r²SCAN run on triclinic Li2MnF4 (P1, triclinic) finished: atomic volume = 10.8 A^3/atom
r²SCAN+U run on Fe15MoO24 (P-3m1) finished: atomic volume = 10.9 A^3/atom
r²SCAN run on tetragonal WOF4 (I4, tetragonal) finished: atomic volume = 14.2 A^3/atom [expt.: WOF4 (C2/m): volume 14.86 Å³/atom (diffraction)]
r²SCAN run on tetragonal Ba3In2W2O12 (P-4m2, tetragonal) finished: atomic volume = 14.4 A^3/atom
r²SCAN run on trigonal LiYbAlF6 (P-31c, trigonal) finished: atomic volume = 11.9 A^3/atom
r²SCAN+rVV10 run on Hf2TiNbTe2 (P4mm) finished: atomic volume = 23.1 A^3/atom
r²SCAN+rVV10 run on tetragonal K2HgSnTe4 (I-42m, tetragonal) finished: atomic volume = 33.8 A^3/atom
r²SCAN+rVV10 run on Y3O4Br (Cmcm) finished: atomic volume = 17.1 A^3/atom
r²SCAN+U run on orthorhombic MnCl2 (Pnnm, orthorhombic) finished: atomic volume = 22.8 A^3/atom
r²SCAN run on orthorhombic BaIn2Te4 (Cccm, orthorhombic) finished: atomic volume = 39.0 A^3/atom
r²SCAN run on Y3Pt2CuAl3 (P-62m), no spin finished: atomic volume = 19.4 A^3/atom
r²SCAN run on hexagonal TiWN2 (P6_3/mmc, hexagonal) finished: atomic volume = 9.9 A^3/atom
r²SCAN+rVV10 run on trigonal Cs2PbF6 (P-3m1, trigonal) finished: atomic volume = 19.1 A^3/atom
r²SCAN+U run on double perovskite Ba2CdWO6 finished: atomic volume = 14.6 A^3/atom
r²SCAN+U run on orthorhombic Lu5Cr3O12 (Pmc2_1, orthorhombic) finished: atomic volume = 11.3 A^3/atom
r²SCAN+rVV10 run on monoclinic Cs3FeS3 (C2/m, monoclinic) finished: atomic volume = 33.5 A^3/atom
r²SCAN+D4 run on Au(AsF6)F2 (P-1) finished: atomic volume = 14.8 A^3/atom
r²SCAN+rVV10 run on monoclinic KHoBeF6 (P2_1/m, monoclinic) finished: atomic volume = 12.6 A^3/atom
r²SCAN run on hexagonal Pd3Tl4Pb2 (P6/mmm, hexagonal) finished: atomic volume = 24.3 A^3/atom
r²SCAN+rVV10 run on Sr3Rh4Pd2Zn6 (I4/mmm) finished: atomic volume = 18.9 A^3/atom
r²SCAN run on Gd6C2O5 (R-3m) finished: atomic volume = 15.4 A^3/atom
r²SCAN run on orthorhombic Li2SrCdAs2 (Pmc2_1, orthorhombic) finished: atomic volume = 22.1 A^3/atom
r²SCAN+U run on orthorhombic NaMnVO4 (Fdd2, orthorhombic) finished: atomic volume = 12.7 A^3/atom [expt.: NaMnVO4 (Pnma): volume 12.49 Å³/atom (293 K, diffraction)]
r²SCAN+rVV10 run on orthorhombic PbMoSe3 (Pma2, orthorhombic) finished: atomic volume = 24.1 A^3/atom